| crystal | symmetry | measured | functional | average volume per atom [Å³ per atom] |
|---|---|---|---|---|
| Sb2 Se1 Te2 | R3m | Sb2 Se1 Te2 (R-3m): volume 30.32 Å³/atom (302 K, diffraction) | PET-OMAD-S+D3(BJ) (machine-learned potential) | 27.8 |
| Pt1 S1 Se3 V1 | Pm | - | PBE+D3(BJ) | 19.1 |
| Br4 Cd3 F2 | I4/mmm | - | LDA | 28.9 |
| ordered Mg0.75Zn0.25Se | Cm | - | r²SCAN | 25.3 |
| Mg1 Sc7 | P-6m2 | - | PET-MAD-S 1.6 (machine-learned potential) | 24.8 |
| Al2 Mg1 O8 Sc2 Zn1 | Imm2 | - | PBEsol | 10.7 |
| Nb5 S8 | C2/m | - | PBE+D3(BJ) | 17.4 |
| S1 Se5 Sn3 | R3 | - | PET-MAD-S 1.6+D3(BJ) (machine-learned potential) | 25.6 |
| wurtzite SiGe | P63mc | - | PET-OMat-S (machine-learned potential) | 21.9 |
| Ba3 O9 Sn2 Zr1 | P-3m1 | - | PBEsol | 14.2 |
| Al2 La1 O6 Y1 | R32 | - | LDA | 10.2 |
| hexagonal CdTe | - | CdTe (F-43m): volume 34.01 Å³/atom (diffraction) | PET-OMAD-S (machine-learned potential) | 34.3 |
| Ti2TaNbC4 | Cm | - | r²SCAN | 10.7 |
| C1 Si7 | P3m1 | - | WC | 17.8 |
| Mo2SeTe3 | Pmm2 | - | rev-vdW-DF2 | 24.2 |
| ordered Sn0.25Si0.25Ge0.5 | Cm | - | GFN1-xTB (tight binding) | 25.2 |